Simulation summary

1. Pt3MnO6 (#65), point defect O_i×, 30-atom host supercell, chemical potentials taken from the elemental phases: AM05 (remark: not the ground state; doubtful: it includes the strain energy of another functional's geometry) E_f 2.13 eV
2. MoGe5N8 (Pmma), close pair: MS0 (remark: doubtful: it includes the strain energy of another functional's geometry) pairwise interaction energy ΔE_int (positive = repulsive) -1.152 eV
3. NiAs-type SnCu (P63/mmc), Rh substituting for Sn, 1 in 16: PET-OMat-S (machine-learned potential) substitution energy 0.99 eV
4. WFe2Al (P4/mmm), (110) surface, 4.0 Å film: DFT-PBEsol magnetic moment 0.19 μB/atom
5. ordered Hg0.2Zn0.8S0.8Se0.2 (#8), point defect v_Zn× (site 4 of 4), 30-atom host supercell: DFT-HSE06 (remark: doubtful) net spin magnetic moment per cell 0.500 Bohr magnetons, maximum spin magnetic moment on a single atom 0.089 Bohr magnetons
6. Zn6Ag5La3 (#12), point defect C_i×, 28-atom host supercell: DFT-PBEsol average DOS within approximately ±0.4 eV of the Fermi level 0.514 states/eV per atom
7. hexagonal YH3O3: DFT-r2SCAN volume per atom 8.6 Å³ per atom; vs experimental value: volume = 8.59 Å³/atom (diffraction)
8. ordered NbNiGe0.5Si0.5 (#26), (010) surface, 14.2-Å-thick slab: vdW-DF-cx average DOS within approximately ±0.2 eV of the Fermi level 0.779 states/eV per atom
9. FeF2, (001) thin film, thickness of about 10 Å, with substitution of the outermost F by H: DFT-r2SCAN theoretical energy gap 0.22 eV
10. AuRb5O2Po (#123), point defect v_Rb× (10-fold site), 36-atom host supercell, chemical potentials taken from the elemental phases: DFT-r2SCAN E_f 2.25 eV
11. Fe2Co5Pd5 (C2/m): DFT-PBEsol volume per atom 12.5 Å³ per atom
12. Sn7Ti10 (#162), vanadium replacing titanium (14-fold site), site fraction 1/20: SG4 substitution energy 0.69 eV
13. Bi2O2Te (#139), point defect In_Bi, site fraction 1/10: DFT-HSE06 theoretical maximum bandgap in the neighbourhood of the Fermi energy 0.461 eV, theoretical HOMO-LUMO energy gap ΔEHL 0.461 eV
14. Pt4HfSe9Te (#156), point defect v_Se× (site 1 of 9), 45-atom host supercell: rVV10 average DOS within approximately ±0.4 eV of the Fermi level 0.291 states/eV per atom
15. AlZnNb4C2 (#187), point defect v_Nb× (site 1 of 2), 32-atom host supercell, chemical potentials taken from the elemental phases: DFT (LDA) (remark: doubtful: it includes the strain energy of another functional's geometry) E_f 4.37 eV
16. ordered In0.8Al0.2P0.4As0.6 (#8), (010) surface, 6.3-Å-thick slab: DFT (LDA) EA 4.74 eV
17. SnPd4Au (#6): DFT-HSE06 average DOS within approximately ±0.4 eV of the Fermi level 0.323 states/eV per atom
18. ordered Hf0.2Zr0.8N (#139): DFT-r2SCAN average DOS within approximately ±0.4 eV of the Fermi level 0.312 states/eV per atom
19. Zr5Fe2Pd (I4/mcm), Mo substituting for Fe, 1 in 8: AM05 (remark: doubtful: it includes the strain energy of another functional's geometry) substitution energy 1.03 eV
20. Al2ZnAu2 (#59), (010) surface, 10.8-Å-thick slab: SOGGA (remark: doubtful: it includes the strain energy of another functional's geometry) E_surf 1.19 J/m²
21. In3Cu4ScO8 (#10), point defect v_Cu× (site 2 of 2), 32-atom host supercell, chemical potentials taken from the elemental phases: r2SCAN+D3(BJ)-ATM (remark: doubtful: it includes the strain energy of another functional's geometry) E_f 1.37 eV
22. ZnRh2Nb (#139), point defect v_Rh×, 32-atom host supercell, chemical potentials taken from the elemental phases: DFT-PBEsol E_f 2.66 eV
23. Y6CoSn2 (P31m), neutral Y-on-Sn antisite, 27-atom cell, from the pure elements: r2SCAN+rVV10+SOC E_f 2.43 eV
24. BiIn6Sb2Se3 (#12): BEEF-vdW volume per atom 28.9 Å³ per atom